Calculations on YBiO₂I₂ (space group P4mm, no. 99) (+1% biaxial strain in the (001) plane) with DD-PBE0 yield a calculated lowest direct band-gap energy E_dir of 3.235 eV.

Calculations on LaCuO₂ (lanthanum copper oxide) (space group Pmma, no. 51) with vdW-DF2 yield a calculated lowest direct band-gap energy E_dir of 1.019 eV.

Calculations on HfSi₂C₃ (space group Imm2, no. 44) with SCAN+rVV10 yield a calculated lowest direct band-gap energy E_dir of 0.707 eV.

With HSE06 hybrid DFT, we obtain for Sc₂O₂Se (space group P3̄m1, no. 164) (on the lattice of Sc2O2S) a calculated lowest direct band-gap energy E_dir of 3.126 eV.

With DFT-LDA, we obtain for CuAlS2 (space group P3m1) a calculated lowest direct band-gap energy E_dir of 1.559 eV. Experiment gives CuAlS2 (chalcopyrite, I-42d) a band gap of 3.6 eV.

With LDA+SOC, we obtain for ScBr₂I (space group C2/m, no. 12) (at 2 GPa) a calculated lowest direct band-gap energy E_dir of 1.447 eV.

Calculations on Rb₂LiIrBr₆ (rubidium lithium iridium bromide) (space group P3̄m1, no. 164) with HSE06 hybrid DFT yield a calculated lowest direct band-gap energy E_dir of 3.186 eV, a Voigt–Reuss–Hill shear modulus of 4.15 GPa, a polycrystalline Young's modulus (Hill) of 10.96 GPa, a stiffness matrix element C11 of 22.67 GPa, a stiffness matrix element C12 of 7.11 GPa and a stiffness matrix element C13 of 2.30 GPa.

With HSE06 hybrid DFT, we obtain for ordered Mg₀.₂₅Cd₀.₇₅S₀.₅Se₀.₅ (space group R3m, no. 160) (at 3 GPa) a calculated lowest direct band-gap energy E_dir of 1.916 eV.

With r2SCAN+rVV10, we obtain for ordered NbOI₀.₅Br₁.₅ (space group P1, no. 1) (+3% uniaxial strain along [010], other dimensions held) a calculated lowest direct band-gap energy E_dir of 1.133 eV.

Calculations on Ca₂PtO₄ (calcium platinum oxide) (space group Cmmm, no. 65) with PBE0-1/3 yield a calculated lowest direct band-gap energy E_dir of 5.123 eV.

With DFT-LDA, we obtain for LuTlTe₂ (lutetium thallium telluride) (space group R3̄m, no. 166) a calculated lowest direct band-gap energy E_dir of 1.221 eV.

Calculations on ordered Mg₀.₂₅Hg₀.₇₅Se (space group I4̄2m, no. 121) with r2SCAN meta-GGA yield a calculated lowest direct band-gap energy E_dir of 0.304 eV.

With DD-r2SCANH, we obtain for Ba2HFCl2 (space group P-4m2) a calculated lowest direct band-gap energy E_dir of 6.541 eV.

Calculations on ordered Sn₀.₁Ge₀.₃Si₀.₆ (space group Imm2, no. 44) with r2SCAN+rVV10 yield a calculated lowest direct band-gap energy E_dir of 0.241 eV.

With vdW-DF, we obtain for SrSnSSe (space group P4/mmm, no. 123) (on the lattice of SrPbSSe) a calculated lowest direct band-gap energy E_dir of 0.621 eV.

Calculations on Ga7AlS8 (space group P3m1) (+1% uniaxial strain along [11-20], other dimensions held) with DFT-LDA yield a calculated lowest direct band-gap energy E_dir of 1.454 eV.

With HSE03, we obtain for Al5PSb4 (space group R3m) (at 4.5 GPa) a calculated lowest direct band-gap energy E_dir of 0.885 eV.

Calculations on Cu₂S₃ (copper sulfide) (space group Fdd2, no. 43) with HLE17 yield a calculated lowest direct band-gap energy E_dir of 1.123 eV.

Calculations on BaHOCl (space group P6₃mc, no. 186) (on the lattice of BaHOBr) with r2SCAN meta-GGA yield a calculated lowest direct band-gap energy E_dir of 5.375 eV.

With MS-B86bl, we obtain for Ba₂In₂O₅ (barium indium oxide) (space group Ima2, no. 46) (+2% biaxial strain in the (001) plane, other dimensions held) a calculated lowest direct band-gap energy E_dir of 0.967 eV. In the lab, Ba2In2O5 (Ima2) shows an optical gap of 2.94 eV (at an unstated temperature, by diffuse reflectance spectroscopy, on a polycrystal).

With HLE17, we obtain for CoSbS (space group P2₁3, no. 198) a calculated lowest direct band-gap energy E_dir of 0.729 eV. Measurements on CoSbS (Pbca) find a band gap of 0.62 eV (single crystal, 10 K, absorption edge in optical conductivity).

With DD-RSH-CAM, we obtain for RbTlO₂ (rubidium thallium oxide) (space group R3m, no. 160) a calculated lowest direct band-gap energy E_dir of 2.922 eV.

Calculations on CdZn₂S₃ (cadmium zinc sulfide) (space group I4̄m2, no. 119) (-1.5% biaxial strain in the (001) plane) with evGW0@r2SCAN yield a calculated lowest direct band-gap energy E_dir of 3.026 eV.

With HSE06 hybrid DFT, we obtain for ScO2 (space group C2/m) (+3% uniaxial strain along [100]) a calculated lowest direct band-gap energy E_dir of 5.373 eV, an E_strain of 7.398 meV/atom and a stress along the uniaxial loading direction (positive for tension) of 7.601 GPa.